Simulation summary

[r²SCAN, Reuss's bound at 300 K] MnP-type chromium monoarsenide: bulk modulus B = 98 GPa
[PBEsol+U] NaV₂O₅ in Pmmn, r2SCAN-D4 optimized structure (remark: on the structure from r²SCAN+D4): high-frequency dielectric constant ε∞ = 8.47; vs expt.: electronic permittivity 4.9 (single crystal, along a, 300 K, oscillator fit to infrared reflectivity)
[PBE0] Ba₂BiFeS₅ in Pnma (remark: in its own antiferromagnetic order): net magnetic moment μ = 0.00 Bohr magnetons per atom
[PBE0] BiCu₃O₂(SeO₃)₂Cl in Pmmn: computed band gap Eg = 3.96 eV
[r²SCAN with independent particles and G0W0's gap, where absorption reaches 1 per μm] bromargyrite (silver monobromide), geometry optimized with r2SCAN (remark: by direct transitions alone, 1.82 eV above the indirect gap): computed Eg (optical) = 4.10 eV; vs expt.: band gap 2.68 eV (0 K, indirect)
[optB88-vdW] CuAl2O4 in Fd-3m: net magnetic moment μ = 0.14 Bohr magnetons per atom
[BEEF-vdW] iron trigallide in P4₂/mnm: atomic volume = 16.4 Å³/atom; vs expt.: volume 16.12 Å³/atom (diffraction)
[BEEF-vdW] Heusler Mn₂VAl in Fm3̄m: lattice constant a = 5.828 Å; vs expt.: a = 5.874 Å (L21, 298 K)
[rev-vdW-DF2] rock salt rubidium fluoride: formation energy per atom = -2.79 eV atom⁻¹; vs expt.: formation enthalpy -553.4 kJ/mol (298 K)
[MACE-MPA-0 (a learned potential that was trained on PBE), at its own relaxed structure and not DFT's] NaCl-type lanthanum monosulphide: atomic volume = 25.4 Å³/atom; vs expt.: volume 25.08 Å³/atom (diffraction)
[r²SCAN0] K₃B₆O₁₀Br in R3m: computed min. direct gap = 7.77 eV
[optB88-vdW] CsCl-type ZrIr: net magnetic moment μ = 0.00 Bohr magnetons per atom
[DFT-PBE] boron trisulfide-I (remark: it relaxed far from the starting structure): computed band gap Eg = 2.56 eV; vs expt.: B2S3 (phase not stated): band gap 3.7 eV
[optB88-vdW] β-brass (CuZn) in Pm-3m: formation energy per atom = -0.08 eV atom⁻¹; vs expt.: formation enthalpy -23.9 kJ/mol, or -0.124 eV/atom
[PBE0] RuO2 in P42/mnm: formation energy per atom = -1.11 eV atom⁻¹; vs expt.: formation enthalpy -72.8 kcal/mol (298 K)
[HSE06 with spin-orbit coupling] sanmartinite (zinc tungsten oxide), geometry optimized with r2SCAN: computed min. direct gap = 4.44 eV
[r²SCAN0] Ba₂ZnV₂O₈ in P2₁/c, geometry optimized with r2SCAN: computed min. direct gap = 6.22 eV
[vdW-DF2] tetragonal barium molybdate(VI): polycrystalline shear modulus G = 24.9 GPa, polycrystalline elastic modulus E = 65.4 GPa, Poisson coefficient ν in the isotropic approximation = 0.312, elastic tensor component C11 = 89.4 GPa, elastic tensor component C12 = 48.9 GPa, elastic tensor component C13 = 41.3 GPa
[vdW-DF-cx] TaMn₂ Laves phase (remark: in its own antiferromagnetic order): net magnetic moment μ = 0.00 Bohr magnetons per atom
[MS2] ZrSnS3 in Pnma: lattice constant a = 9.318 Å, unit-cell parameter b = 3.740 Å, lattice parameter c = 13.908 Å; vs expt.: a = 9.188, b = 3.717, c = 13.839 Å (295 K, diffraction, on the paper's own axes)
[MS2] lanthanum oxide bromide in P4/nmm: lattice constant a = 4.118 Å, lattice parameter c = 7.617 Å; vs expt.: a = 4.159, c = 7.392 Å
[optB86b-vdW] Ti₂Ga in P6₃/mmc: lattice constant a = 4.499 Å, lattice parameter c = 5.410 Å; vs expt.: a = 4.51, c = 5.5 Å (Ni2In type, approximate composition, X-ray diffraction)
[r²SCAN+D4] perovskite potassium metatantalate: elastic tensor component C33 = 468 GPa, elastic tensor component C44 = 108 GPa, elastic tensor component C66 = 108 GPa; vs expt.: C44 99 GPa (cubic perovskite, single crystal, Brillouin scattering)
[HSE06+D3] α-Al2O3 in R-3c: formation energy per atom = -3.24 eV atom⁻¹; vs expt.: formation enthalpy -1675 kJ/mol (α, 298 K)